| compound | space group | case | theory | remark | result | observed |
|---|---|---|---|---|---|---|
| MoIrGe2 | P21 | -2.4% biaxial strain in the (001) plane, other dimensions held | DFT (r2SCAN) | - | calculated band gap 0.00 eV | - |
| HfGeN2 | P4/mmm, no. 123 | - | PET-OMAD-S (machine-learned potential) | - | C44 57.38 GPa; Voigt-Reuss-Hill Poisson ratio ν_VRH 0.303; longitudinal sound velocity vl (polycrystalline) 5.833 km/s; isotropic aggregate VS 3.103 km/s; θD from elastic constants 457.9 K | - |
| In2FeF4 | I4/mmm, no. 139 | - | PET-OMat-S (machine-learned potential) | doubtful: it relaxed to a cell whose proportions differ from the given one's by over 8% | atomic volume 17.9 Å^3/atom | - |
| Ga2NP | P3m1, no. 156 | - | MACE-MPA-0 (machine-learned potential) | without LO-TO splitting | maximum zone-center phonon frequency (no LO-TO splitting) 383 cm-1 | - |
| PbMgSeTe | R3m, no. 160 | - | DFT (PBE) | without LO-TO splitting | maximum zone-center phonon frequency (no LO-TO splitting) 193 cm-1 | - |
| AgIn | P4/mmm, no. 123 | +3.6% equibiaxial strain in (001) | revPBE+D3(BJ) | - | DOS near EF (about ±0.2 eV) 0.360 states/eV per atom; average in-plane normal stress (+ tensile, − compressive) 2.516 GPa | - |
| SiO2 | Pna2_1, no. 33 | - | DFT (PBEsol) | - | calculated band gap 5.61 eV | SiO2 (quartz, P3121): band gap 9.0 eV (approximate) |
| CoAgIn5Sn | P4mm, no. 99 | under 1.5 GPa | SevenNet-0 (machine-learned potential) | - | atomic volume 22.3 Å^3/atom | - |
| BaPbHf2O6 | P4/mmm, no. 123 | - | DFT (PBE) | - | atomic volume 14.5 Å^3/atom | - |
| SiC3 | Imm2, no. 44 | +3% [100] uniaxial strain | PBE+D3(BJ) | - | directional harmonic mean hole mass ⟨1/mh*⟩⁻¹ 0.543 mₑ | - |
| Hg2CdSeTe2 | I-4m2, no. 119 | - | DFT (PBEsol) | - | E_f -0.23 eV per atom | - |
| Sc2Ge3Te6 | R3m, no. 160 | +2% equibiaxial strain in (0001) | DFT (LDA) | - | atomic volume 27.4 Å^3/atom | - |
| HfZrTi2O8 | Pm | -0.8% biaxial strain in the (001) plane | DFT (PBE) | doubtful | directional harmonic mean hole mass ⟨1/mh*⟩⁻¹ 2.946 mₑ | - |
| rutile VO2 | - | - | DFT (PBEsol) | - | atomic volume 9.7 Å^3/atom | volume 9.77 Å³/atom (diffraction) |
| CrNbS4 | P-6m2, no. 187 | under 8 GPa | revPBE+SOC | doubtful | DOS near EF (about ±0.2 eV) 0.439 states/eV per atom | - |
| MgMn3Ge2O8 | C2/m, no. 12 | - | PBE+U | - | atomic volume 12.4 Å^3/atom | - |